First-principles data

WC run on CNZr₃ [R3̄], [0001] axis strained uniaxially by +1.6% finished: density of states within about 0.2 eV of the Fermi level = 0.723 states/eV per atom
AM05 run on K2ClBr [R-3m] finished: theoretical smallest direct gap = 4.649 eV
RPBE run on BiFeLa₂O₆ [P6̄m2] finished: density of states within about 0.2 eV of the Fermi level = 0.259 states/eV per atom, spin polarisation near the Fermi level = 1.19 %, largest spin moment on one atom = 3.870 μB
rev-vdW-DF2 run on lead metavanadate [C2/m], +1.5% isotropic strain within the (001) plane finished: energy relative to the unstrained cell = 2.289 meV/atom, mean in-plane stress, positive in tension = 1.991 GPa
HSE06+D3(BJ)-ATM run on BiO₂Rb [R3̄m] finished: theoretical smallest direct gap = 2.676 eV
DFT (PBEsol) run on Dy₂IrNi [Fm3̄m], [001] axis strained uniaxially by +1.5% (remark: doubtful: the cells may be in different spin or electronic states, so their differences needn't come from the stated change) finished: density of states within about 0.2 eV of the Fermi level = 3.200 states/eV per atom, mean Fermi velocity = 1.057 10⁵ m/s, spin polarisation near the Fermi level = -85.55 %, energy relative to the unstrained cell = -29.59 meV/atom, uniaxial stress, positive in tension = 0.622 GPa
PBE+D3(BJ) run on SSeSn [Cm], +2.4% isotropic strain within the (100) plane finished: longest distance from Sn to its first shell of neighbours = 2.738 Å, strain normal to the (100) plane = -2.364 %
r2SCAN+SOC run on alpha-CsSnI3 [Pm-3m], +1.6% uniaxial strain along [001] finished: theoretical smallest direct gap = 0.163 eV
DFT (PBEsol) run on B₄FeNiW₄ [C2/m], +1.5% isotropic strain within the (100) plane finished: longest distance from Ni to its first shell of neighbours = 2.099 Å, strain normal to the (100) plane = -1.022 %
DFT (PBE) run on In2GaAlSb4 [R3m] finished: volume = 33.3 Å³/atom
PW91 run on Al₂I₂P₂Zn [C2] finished: hole mass (harmonic mean over directions) = 0.752 m_e
WC run on HfZn₃ [I4/mmm] finished: volume = 15.3 Å³/atom
DFT-LDA run on BaHf₂O₆Sn [P4/mmm] (remark: doubtful: it includes the strain energy of another functional's geometry) finished: formation energy = -3.19 eV/atom
DFT (PBEsol) run on rock-salt hafnium nitride (remark: doubtful) finished: elastic constant C11 = 657.0 GPa, Poisson's ratio (Hill average) = 0.257, longitudinal speed of sound in a polycrystal = 6.073 km/s; vs observed: C11 = 679 GPa (295 K, neutron scattering), Poisson's ratio = 0.25 (cubic)
MACE-MPA-0 (machine-learned potential) run on Ga5AlN6 [P3m1], -1.2% biaxial strain in the (0001) plane finished: volume = 11.3 Å³/atom
DFT (PBEsol) run on AuNiSn₂ [P3̄m1], constrained to the PtAuSn₂ lattice finished: density of states within about 0.2 eV of the Fermi level = 0.519 states/eV per atom, mean Fermi velocity = 6.627 10⁵ m/s
GFN1-xTB (tight binding) run on ordered AlP₀.₂₅As₀.₇₅ [Pmm2], (001) plane strained biaxially by -2.4%, remaining dimensions unchanged finished: energy relative to the unstrained cell = 12.36 meV/atom, mean in-plane stress, positive in tension = -4.081 GPa
DFT (PBE) run on InAl2N3 [Cmc21] finished: lattice constant a = 9.833 Å, lattice constant b = 5.654 Å, lattice constant c = 5.248 Å, density = 4.799 g/cm³, mean distance to the nearest neighbour = 1.950 Å
MEAM (force field) run on CoFeNi₂ [Cm], +2% isotropic strain within the (001) plane finished: volume = 11.5 Å³/atom
PBE0@PBE run on ordered Cd₀.₁₂₅Hg₀.₁₂₅Zn₀.₇₅S [P3m1] finished: theoretical band gap = 2.55 eV
DFT (PBE) run on molybdenum diselenide, freestanding sheet finished: theoretical band gap = 1.45 eV
DFT (PBEsol) run on hexagonal close-packed silver finished: volume = 16.7 Å³/atom; vs observed: volume = 17.81 Å³/atom (diffraction)
DFT (PBEsol) run on Al₃As₂P [P3m1] finished: density = 3.282 g/cm³, mean distance to the nearest neighbour = 2.413 Å, lattice constant a = 3.967 Å, lattice constant c = 9.719 Å, mean distance from the Al site to its 4 nearest neighbours = 2.430 Å
DFT (PBEsol) run on ErPt₂Si₂ [I4/mmm] finished: volume = 16.7 Å³/atom